ordered In0.2Al0.8Sb (Cm, No. 8), germanium substituting for antimony (Ge_Sb) (site 5 of 5), 1 out of 15; DFT-r2SCAN; calculated widest gap near the Fermi level 1.145 eV; calculated gap between filled and empty levels 0.000 eV
aluminum(III) oxide (Al2O3) (R-3, No. 148), (11-20) surface plane, film thickness 9.6 Å; DFT-PBE (remark: doubtful: it includes the strain energy of another functional's geometry); surface energy 1.66 J/m2; vs experiment: Al2O3 (phase not stated): mean surface energy = 0.905 J/m² (face)
CoAuSi2 (Pmn21, No. 31), (010) surface plane, film thickness 11.0 Å; BLYP; density of states within about 0.2 eV of the Fermi level 0.361 states/eV per atom
bismuth oxytelluride (Bi2O2Te) (I4/mmm, No. 139); DFT-PBE; density of states within about 0.4 eV of the Fermi level 0.056 states/eV per atom
TiS (P63/mmc), (10-10) surface, 8.5 Å film; DFT-PBE; surface energy 1.07 J/m2
Mg4AlSb (R-3m), Li substituting for Mg (10-fold site), 1 in 16; DFT-PBE; density of states within about 0.4 eV of the Fermi level 0.230 states/eV per atom
MgZn2O3 (P3m1, No. 156); HSE06@PBE; calculated widest gap near the Fermi level 3.109 eV; calculated gap between filled and empty levels 3.109 eV; vs experiment: MgZn2O3 (alloy, P63mc): band gap = 3.99 eV (film, optical transmission)
D019 WCo3 (P63/mmc), (0001) surface, 8.2 Å film; PW91; net moment 0.34 μB/atom